First-principles data

r2SCAN+U gives orthorhombic RbMnPO4 [Pna2_1, #33] a maximum local magnetic moment of 4.11 Bohr magnetons, a μ_0M of 0.00 T and an energy gain of the FM state over the most stable alternative spin configuration of -4.1 meV per magnetic atom. Experimentally, RbMnPO4 (P21) has an ordered moment of 4.21 μB (for Mn, 2 K, neutron powder diffraction).